- Y2Ga (Pnma): r2SCAN+rVV10 volume 25.8 Å³ per atom
- Nd2Fe12P7 (P-6): r2SCAN meta-GGA volume 13.2 Å³ per atom; vs experiment: volume = 13.16 Å³/atom (diffraction)
- SrAs2O6 (P6_3/mcm): r2SCAN+rVV10 volume 12.3 Å³ per atom
- Ba3Al3N5 (P-1): r2SCAN meta-GGA volume 16.2 Å³ per atom
- Ca3GaSbO7 (I4mm): HSE06 hybrid DFT volume 12.6 Å³ per atom
- Th2(CN2)N2 (P-3m1): HSE06 hybrid DFT volume 16.3 Å³ per atom
- In3GaO6 (R-3): r2SCAN+rVV10 volume 12.1 Å³ per atom
- GeSi3 (P-4m2): r2SCAN meta-GGA volume 20.7 Å³ per atom